First-principles data

Task: estimate the SevenNet-0 (machine-learned potential) result for a 2D sheet of SnPbI6 (+4.8% biaxial strain in its plane).
Answer: energy relative to the unstrained cell 10.38 meV/atom and mean in-plane stress, positive in tension 0.472 N/m

Q: What does GGA-PBE give for NiPd (No. 59) (spins ferromagnetic)?
A: The net moment is 0.5 μB/atom.

Task: estimate the GGA-PBEsol result for LaZrNO2 (Pmma).
Answer: calculated band gap 1.3 eV
Experiment gives LaZrNO2 (Pnma) a band gap of 2.8 eV.

Task: estimate the PBE+U result for SnCr2O6 (No. 41).
Answer: energy of formation -1.9 eV/atom

Q: What does GGA-PBE give for Mo2W3HfN6 (No. 12) (at 6 GPa)?
A: The density of states within about 0.4 eV of the Fermi level is 0.370 states/eV per atom.

Task: estimate the LDA result for B4N3P (No. 44).
Answer: mean electron mass 0.32 m_e

Task: estimate the r²SCAN result for W3TaGeSi7 (No. 8) (+4.5% uniaxial strain along [010]).
Answer: longest distance from Si to its first shell of neighbours 2.721 Å and mean transverse strain -1.015 %

Q: What does GGA-PBEsol give for HfSnO4 (P-4m2)?
A: The calculated band gap is 1.7 eV.

Task: estimate the HSE06@PBE result for ZnCd2S2Se (No. 44) (-1.6% biaxial strain in the (010) plane).
Answer: calculated band gap 1.7 eV

Q: What does SevenNet-l3i5 (machine-learned potential) give for RbCsO (No. 216)?
A: The elastic constant C11 is 52.08 GPa, the elastic constant C12 is 8.38 GPa and the elastic constant C44 is -1.60 GPa.

Task: estimate the GGA-PBE result for PbSrPI (No. 25) (on the lattice of BaPbPI).
Answer: lowest optical phonon at the zone centre (negative if imaginary) 12.90 cm⁻¹

Q: What does GGA-PBEsol give for Mo4NbEr (No. 216)?
A: The density of states within about 0.2 eV of the Fermi level is 3.190 states/eV per atom, the spin polarisation near the Fermi level is -82.24 % and the largest spin moment on one atom is 2.616 μB.

Q: What does GGA-PBEsol give for LaSi6 (No. 125)?
A: The density of states within about 0.4 eV of the Fermi level is 0.464 states/eV per atom.

Task: estimate the GFN1-xTB (tight binding) result for Si5CGe4 (No. 44).
Answer: elastic Debye temperature 421.0 K

Task: estimate the r²SCAN result for GeSi2O6 (C222).
Answer: mean electron mass 0.54 m_e

Task: estimate the GGA-PBE result for Cd5S2SeTe2 (No. 119).
Answer: energy of formation -0.5 eV/atom

Task: estimate the r²SCAN result for alpha-cristobalite SiO2 (P41212).
Answer: energy of formation -3.0 eV/atom
Experiment gives it a formation enthalpy of -909.5 kJ/mol (α-cristobalite, 298 K).

Task: estimate the LDA+U result for manganese phosphorus triselenide (No. 12) (on the lattice of MnPS3).
Answer: net moment 0.0 μB/atom

Q: What does GGA-PBEsol give for Ga3AlSr4Si4H4 (No. 156)?
A: The lattice constant a is 8.328 Å, the lattice constant c is 4.831 Å, the density is 4.024 g/cm³ and the mean distance to the nearest neighbour is 2.101 Å.

Q: What does LDA give for LaMn3Si2 (P6/mmm) (spins ferromagnetic)?
A: The net moment is 0.9 μB/atom.

Task: estimate the r²SCAN result for CrMoO6 (No. 38) (+3.6% biaxial strain in the (001) plane, other dimensions held).
Answer: mean electron mass 1.22 m_e

Q: What does PET-OMat-S (machine-learned potential) give for YRe2SiC (Cmcm) (-1% biaxial strain in the (001) plane)?
A: The volume is 16 Å³/atom.

Q: What does GGA-PBE give for NbZrGe2S8 (No. 71)?
A: The density of states within about 0.4 eV of the Fermi level is 0.256 states/eV per atom.

Q: What does LDA give for WMoS2Se2 (P-6m2) (+0.5% biaxial strain in the (0001) plane)?
A: The calculated band gap is 0.8 eV.
Experiment gives WMoS2Se2 (alloy, P63/mmc) an optical gap of 1.74 eV (nanostructure, UV-Vis absorbance).

Task: estimate the GGA-PBE result for Mo6Ta (No. 69) (+3% uniaxial strain along [010], other dimensions held) (remark: doubtful).
Answer: energy relative to the unstrained cell 16.18 meV/atom

Task: estimate the GGA-PBE result for Ti2HfN3 (No. 164).
Answer: volume 10 Å³/atom

Task: estimate the PET-OMAD-S (machine-learned potential) result for NbTiGe2Si2 (No. 5) (+1.5% shear strain between [100] and [010]).
Answer: energy relative to the unstrained cell 0.992 meV/atom and shear stress 1.462 GPa

Q: What does GGA-PBE give for lutetium tantalate (No. 13) (remark: doubtful: this method may have relaxed the cell to another structure than the given one)?
A: The shortest distance from O to its first shell of neighbours is 1.902 Å and the longest distance from O to its first shell of neighbours is 2.187 Å.

Q: What does GGA-PBE give for Co2GeSi (P21) (+0.5% uniaxial strain along [010])?
A: The volume is 12 Å³/atom.

Q: What does rigid-ion Morse (force field) give for akimotoite (MgSiO3) (R-3) (-3% biaxial strain in the (0001) plane)?
A: The energy relative to the unstrained cell is 27.21 meV/atom and the mean in-plane stress, positive in tension is -16.61 GPa.

Task: estimate the PET-OMat-S (machine-learned potential) result for GaAl2Sb2As (No. 156) (remark: without LO-TO splitting).
Answer: top optical phonon 346 cm-1

Q: What does MACE-MPA-0 (machine-learned potential) give for Ga2NP (No. 156)?
A: The bulk modulus is 67 GPa.